When Al₂TiTe₅ (space group P1̄, no. 2) is calculated with r2SCAN+rVV10, the volume per atom is 32.1 Å^3/atom.
We ran DFT (r2SCAN) on MoBe₃ (space group Pm3̄m, no. 221) and found that its volume per atom is 10.0 Å^3/atom.
When TiNb2Al (space group F-43m) is calculated with DFT (r2SCAN), the volume per atom is 17.1 Å^3/atom.
We ran r2SCAN+rVV10 on SnCF₈ (space group Cm, no. 8) and found that its volume per atom is 13.0 Å^3/atom.
When YNiTiS₅ (space group Cm, no. 8) is calculated with r2SCAN+rVV10, the volume per atom is 19.4 Å^3/atom.
When vaterite-type yttrium borate (space group C2/c, no. 15) is calculated with DFT (r2SCAN), the volume per atom is 10.9 Å^3/atom. In experiments on YBO3 (Cmcm), the volume is 10.89 Å³/atom (diffraction).
When TiCO₃ (space group P1̄, no. 2) is calculated with r2SCAN+U+rVV10, the volume per atom is 11.2 Å^3/atom.
We ran DFT (r2SCAN) on GeIrO₃ (space group P3̄1m, no. 162) and found that its volume per atom is 13.3 Å^3/atom.